Calculated properties

When Cs₂F₂GaH₄Li (space group C2/m, #12) is calculated with LDA, the calculated smallest direct gap is 2.305 eV.
We ran PET-MAD-S 1.6 (machine-learned potential) on GeSi₃TaZr₃ (space group Pmm2, #25) and found that its lowest zone-center optical phonon frequency (negative if imaginary) is -127.1 cm^-1.
When unstrained Mn3Sn (P63/mmc) is measured, the ordered moment is 2.54 μB (single crystal, for Mn, single-crystal neutron diffraction at 300 K). We ran PBEsol on Mn₃Sn (space group I4/mmm, #139) (+1.2% equibiaxial strain in (001)) and found that its N(E) within ~0.2 eV of E_F is 0.617 states/eV per atom, its ⟨v_F⟩ is 2.633 10⁵ m/s, its spin polarization around the Fermi energy is -65.55 %, its highest spin moment of any atom is 3.113 μ_B, its strain energy E_s is 2.464 meV atom⁻¹ and its average in-plane normal stress (+ tensile, − compressive) is 2.541 GPa.
We ran LDA on BiO₆Sr₂Ta (space group Pmm2, #25) (using the Ca₂BiTaO₆ cell parameters) and found that its calculated smallest direct gap is 2.049 eV.
We ran r2SCAN+SOC on niobium disilicide (NbSi₂) (space group Cmcm, #63) (using the ZrSi₂ cell parameters) and found that its N(E) within ~0.2 eV of E_F is 0.421 states/eV per atom.
We ran PET-MAD-S 1.6 (machine-learned potential) on CuF₃Li₂ (space group I4/mmm, #139) (remark: doubtful: it relaxed to a cell whose proportions differ from the given one's by over 8%) and found that its lowest zone-center optical phonon frequency (negative if imaginary) is -83.50 cm^-1.
When Ge₅STe₄ (space group I4/mmm, #139) (P = 1.5 GPa) is calculated with PBE, the unit-cell parameter a is 4.151 Å, the lattice constant c is 29.20 Å, the ρ_calc is 5.978 g/cc, the average nearest-neighbor distance is 2.831 Å and the average Ge-site bond length (6 nearest neighbors) is 2.934 Å.
When a free-standing 2D crystal of BiSbSe₃ is calculated with r2SCAN+D3(BJ), the ionization energy is 5.85 eV.
We ran PBE on RuCo5 (space group P2/m) (+0.5% uniaxial strain along [010]) and found that its volume per atom is 11.5 Å³/atom.
When Hf2RuSiO8 (space group P-4m2) (at 1.5 GPa) is calculated with r2SCAN, the calculated band gap is 0.58 eV.
As measured, unstrained SiC (3-layer polytype, F-43m) has a highest zone-centre phonon of 795 cm⁻¹ (Raman). When carborundum (SiC) (space group P6̄m2, #187) (+2.4% equibiaxial strain in (0001)) is calculated with rev-vdW-DF2 (remark: without LO-TO splitting), the highest phonon wavenumber at q = 0 (without LO–TO splitting) is 910 cm^-1.
When S₂SeZn₃ (space group C222, #21) (+1.2% strain applied along the [010] axis) is calculated with HSE06@PBE, the calculated smallest direct gap is 1.915 eV.
When GeN₄Si₂ (space group Pm, #6) is calculated with SevenNet-0+D3(BJ) (machine-learned potential), the volume per atom is 11.1 Å³/atom.
As measured, PbTiO3 (P4mm) has a volume of 12.63 Å³/atom (diffraction). When tetragonal perovskite lead titanium oxide is calculated with PBE, the volume per atom is 14.1 Å³/atom.
We ran PET-OMat-S (machine-learned potential) on Sc3InAlN5 (space group R3m) (+3.6% biaxial strain in the (0001) plane) and found that its strain energy E_s is 38.44 meV atom⁻¹ and its average in-plane normal stress (+ tensile, − compressive) is 14.37 GPa.
We ran r2SCAN+D3(BJ) on HgMg₃S₂Se₂ (space group P3m1, #156) and found that its calculated smallest direct gap is 1.690 eV.
We ran PBE on theta-Al2O3 (space group C2/m) (+3% uniaxial strain along [010]) and found that its longest center-to-vertex distance in the Al coordination polyhedron is 2.062 Å and its average transverse strain is -0.669 %.
Experiment gives Al0.5In0.5N (alloy, wurtzite, P63mc) an optical gap of 2.56 eV (film, sputtered on sapphire, degenerate n-type 10^20-10^21 cm-3, Burstein-Moss shifted). We ran PBE0@PBE on AlInN₂ (space group Pna2₁, #33) and found that its calculated smallest direct gap is 3.223 eV.
When BiLuPd (space group F4̄3m, #216) (using the LuNiBi cell parameters) is calculated with r2SCAN, the average nearest-neighbor distance is 2.754 Å and the average Pd-site bond length (8 nearest neighbors) is 2.754 Å.
Experiment gives InP (F-43m) a volume of 25.03 Å³/atom (diffraction). We ran SCAN on indium(III) phosphide (InP) and found that its volume per atom is 25.5 Å³/atom.
We ran PET-OMAD-S (machine-learned potential) on CN₃RuTaV₂ (space group P3m1, #156) and found that its volume per atom is 9.4 Å³/atom.
When CdHgTe₂ (space group Pmn2₁, #31) is calculated with PET-MAD-S 1.6 (machine-learned potential), the volume per atom is 35.4 Å³/atom.
We ran PET-OMAD-S+D3(BJ) (machine-learned potential) on B5P2As2Sb (space group I-4m2) and found that its stiffness matrix element C44 is 124.9 GPa, its Voigt-Reuss-Hill Poisson ratio ν_VRH is 0.200, its empirical-model Hv is 16.08 GPa, its longitudinal wave velocity of the polycrystalline aggregate is 7.632 km s⁻¹, its polycrystalline transverse sound velocity is 4.673 km s⁻¹ and its elastic Debye temperature θ_D is 649.9 K.
We ran PBEsol on O₉Pb₃Sn₂Zr (space group Pmm2, #25) (+0.5% equibiaxial strain in (001)) (remark: doubtful) and found that its directionally averaged hole effective mass (harmonic mean) is 0.779 m_0.